At the r2SCAN+rVV10 level, BaCu2BiSb (P4/nmm) shows an E_f of -0.5 eV atom⁻¹. At the HSE06 level, trigonal SrCu2S2 (P-3m1, No. 164) shows an E_f of -1.1 eV atom⁻¹. At the r2SCAN+rVV10 level, bixbyite indium(III) oxide shows an E_f of -1.9 eV atom⁻¹. As measured, it has a formation enthalpy of -925.8 kJ/mol, or -1.919 eV/atom (298 K, Kubaschewski thermochemical tables). At the r2SCAN+U level, triclinic Ca7Ni12WO32 (P1, No. 1) shows an E_f of -1.6 eV atom⁻¹. At the r2SCAN+U level, triclinic Li5Mn9TiO20 (P1, No. 1) shows an E_f of -2.2 eV atom⁻¹. At the r2SCAN level, rhombohedral FePt15Sc16O56 (R-3m, No. 166) shows an E_f of -2.2 eV atom⁻¹. At the r2SCAN level, cubic PdAsSe (P213, No. 198) shows an E_f of -0.4 eV atom⁻¹. According to r2SCAN, Li3MnGa4 (I4/mmm) has an E_f of -0.3 eV atom⁻¹. At the r2SCAN level, half-Heusler ZrPtSn shows an E_f of -1.2 eV atom⁻¹. At the r2SCAN level, 6H-BaTcO3 (P63/mmc) shows an E_f of -2.4 eV atom⁻¹. At the r2SCAN+rVV10 level, cubic sodium thioarsenite (Na3AsS3) (P213, No. 198) shows an E_f of -1.0 eV atom⁻¹. At the r2SCAN level, trigonal VCrAlC (P-3m1, No. 164) shows an E_f of -0.3 eV atom⁻¹. At the HSEsol level, tetragonal Al2SeO6 (P42/mnm, No. 136) shows an E_f of -2.1 eV atom⁻¹. At the r2SCAN+rVV10 level, rhombohedral LaLuO2 (R-3m, No. 166) shows an E_f of -3.2 eV atom⁻¹. According to r2SCAN+rVV10, monoclinic AgGe3Te4 (Pm, No. 6) has an E_f of 0.0 eV atom⁻¹. At the r2SCAN level, Sc4Pt3Ga (Im-3m) shows an E_f of -1.1 eV atom⁻¹. According to r2SCAN+rVV10, monoclinic MoAl31Bi16Sb16 (C2, No. 5) has an E_f of -0.1 eV atom⁻¹. According to r2SCAN+rVV10, ZrP (Fm-3m) has an E_f of -1.5 eV atom⁻¹. According to r2SCAN+rVV10, monoclinic Ag8In7IrTe8Se8 (C2, No. 5) has an E_f of -0.3 eV atom⁻¹. According to r2SCAN, Bi2SnS4 (R-3m) has an E_f of -0.4 eV atom⁻¹. According to r2SCAN, orthorhombic Ta2Ni3Ru3 (Pmmm, No. 47) has an E_f of -0.3 eV atom⁻¹. According to r2SCAN+U+rVV10, inverse trirutile Cr2WO6 has an E_f of -2.3 eV atom⁻¹. At the r2SCAN level, hexagonal vanadium monoselenide (VSe) (P63/mmc, No. 194) shows an E_f of -1.1 eV atom⁻¹. According to r2SCAN+rVV10, monoclinic Sr3IrZn3 (C2/m, No. 12) has an E_f of -0.3 eV atom⁻¹.